With HSE06+D3(BJ), we obtain for Bi substituting for Se (site 3 of 3) in WMoSSe3 (P2/m) (1 in 12) a theoretical max. energy gap near E_F of 0.902 eV and a theoretical E_gap (HOMO-LUMO) of 0.000 eV.
Calculations on the (001) surface plane of YNi4Sb2 (P42/mnm, No. 136) (10.0 Å slab) with r2SCAN yield a theoretical bandgap energy of 0.00 eV.
With HSE06, we obtain for a Ni substitutional (Ni_V) in body-centered cubic V (on 1 of 32 sublattice sites) an electronic DOS in a window of about ±0.4 eV centered on the Fermi energy of 1.116 states/eV per atom.
Calculations on a neutral Ca vacancy in Ca3LaY3Te8 (R-3m) (30-atom cell, from the pure elements) with r2SCAN+D3(BJ)-ATM yield an E_f of 1.89 eV.
Calculations on FeCo4Pt5 (Pmmm) with HSE06 yield an electronic DOS in a window of about ±0.2 eV centered on the Fermi energy of 0.377 states/eV per atom, a near-E_F spin polarization of -37.64 % and a maximum atom-resolved spin moment of 3.603 μB.
With LDA, we obtain for ordered In0.75Ga0.25As (Amm2, No. 38) a theoretical bandgap energy of 0.00 eV. In experiments on In0.75Ga0.25As (alloy, F-43m), the band gap is 0.57 eV (13 K, photoluminescence).
With PBEsol, we obtain for the (100) surface of Ag3Cu4 (I4/mmm) (4.2 Å film) a work function Φ of 4.30 eV.
With MACE-MPA-0 (machine-learned potential), we obtain for Co3NiB4 (Cm, No. 8) a formation energy per atom of -0.31 eV per atom.